Calculated properties

CoW in Pmma, orthorhombic
functional: DFT (PBEsol)
average volume per atom: 12.7 Å³ per atom

SnGe$_{7}$ in Amm2, orthorhombic
functional: PET-OMAD-S (machine-learned potential)
average volume per atom: 24.2 Å³ per atom

TaNb3As2P2 in Pmm2
functional: PET-MAD-S 1.6 (machine-learned potential)
average volume per atom: 16.7 Å³ per atom

Mo$_{6}$AlSi in Pm$\bar{3}$, cubic
functional: SevenNet-l3i5 (machine-learned potential)
average volume per atom: 15.1 Å³ per atom

ScGa$_{2}$N$_{3}$ in P3m1, trigonal
functional: r2SCAN meta-GGA
average volume per atom: 12.4 Å³ per atom

rock salt CdTe
functional: MACE-MPA-0 (machine-learned potential)
average volume per atom: 29.0 Å³ per atom
measured: CdTe (F-43m): volume 34.01 Å³/atom (diffraction)

CdZnTe$_{2}$ in P3m1, trigonal
functional: PET-OMat-S+D3(BJ) (machine-learned potential)
average volume per atom: 31.4 Å³ per atom

TeMo$_{3}$O$_{12}$ in Pm, monoclinic
functional: rev-vdW-DF2
average volume per atom: 12.5 Å³ per atom

In2GaAlS6 in R3, R3 order with 88% unlike pairs
functional: PET-OMAD-S (machine-learned potential)
average volume per atom: 19.7 Å³ per atom

MgZn$_{2}$O$_{3}$ in Cm, monoclinic, Cm site ordering, fraction of unlike pairs = 44%
functional: SevenNet-l3i5+D3(BJ) (machine-learned potential)
average volume per atom: 12.1 Å³ per atom

MnFeNi$_{2}$ in Pmmm, orthorhombic, (010)-plane biaxial strain: -1.5%
functional: MEAM (force field)
average volume per atom: 11.4 Å³ per atom

BaCa2Ti3O9 in Cmmm, at 6 GPa
functional: MACE-MPA-0 (machine-learned potential)
average volume per atom: 11.8 Å³ per atom

CuH$_{4}$VO$_{4}$ in P$\bar{1}$, triclinic
functional: rVV10
average volume per atom: 9.6 Å³ per atom

Sb$_{4}$S$_{3}$Te$_{3}$ in Immm, orthorhombic, pressurized to 4 GPa
functional: PET-OMat-S (machine-learned potential)
average volume per atom: 25.7 Å³ per atom

Ti$_{2}$SiGe in P$\bar{6}$m2, hexagonal
functional: rSCAN
average volume per atom: 17.4 Å³ per atom

In$_{3}$GaNAs$_{3}$ in Pmm2, orthorhombic
functional: MACE-MPA-0 (machine-learned potential)
average volume per atom: 24.1 Å³ per atom

Ba2PbHfO6 in P4/mmm
functional: DFT (PBE)
average volume per atom: 15.6 Å³ per atom

W3Mo2C5 in Cm
functional: SevenNet-0 (machine-learned potential)
average volume per atom: 10.5 Å³ per atom

Cu2InAlTe4 in I-4, +2.4% uniaxial strain along [110]
functional: DFT (PBEsol)
average volume per atom: 28.4 Å³ per atom

Sr2TiZrO6 in P4/mmm, at 6 GPa
functional: rigid-ion Morse (force field)
average volume per atom: 12.8 Å³ per atom

In$_{3}$NPAs in P3m1, trigonal
functional: DFT (PBEsol)
average volume per atom: 22.7 Å³ per atom

Mo$_{7}$CrN$_{8}$ in Pmm2, orthorhombic, (001)-plane biaxial strain: -1.2%
functional: MACE-MPA-0 (machine-learned potential)
average volume per atom: 9.6 Å³ per atom

Pt$_{3}$Zn$_{3}$Bi$_{2}$ in Pmm2, orthorhombic
functional: DFT (PBEsol)
average volume per atom: 18.1 Å³ per atom

Ag$_{3}$Cu$_{3}$Bi$_{2}$ in Pmm2, orthorhombic, (001)-plane biaxial strain: +3%
functional: DFT (PBE)
average volume per atom: 19.3 Å³ per atom

C$_{5}$Si in P3m1, trigonal, (0001)-plane biaxial strain: -1.5%
functional: PET-OMat-S (machine-learned potential)
average volume per atom: 7.1 Å³ per atom

o-HfO$_{2}$ in Pca2$_{1}$, orthorhombic
functional: DFT (PBE)
remark: doubtful
average volume per atom: 11.4 Å³ per atom
measured: HfO2 (P21/c): volume 11.53 Å³/atom (diffraction)

Fe2CoNi in P2/m
functional: PET-OMat-S (machine-learned potential)
average volume per atom: 11.3 Å³ per atom

MnTaC2 in Amm2
functional: PET-OMat-S (machine-learned potential)
average volume per atom: 9.6 Å³ per atom

LiPb2LaTi4O12 in I4/mmm
functional: DFT-LDA
average volume per atom: 11.5 Å³ per atom

MgGeN$_{2}$ in P3m1, trigonal
functional: r2SCAN meta-GGA
average volume per atom: 11.9 Å³ per atom

Rb$_{2}$CaZnF$_{6}$ in P4/mmm, tetragonal
functional: DFT (PBEsol)
average volume per atom: 15.8 Å³ per atom

NiAs-type PtSn in P63/mmc, -1% uniaxial strain along [11-20]
functional: DFT (PBE)
average volume per atom: 20.9 Å³ per atom
measured: unstrained PtSn (P63/mmc): volume 19.81 Å³/atom (diffraction)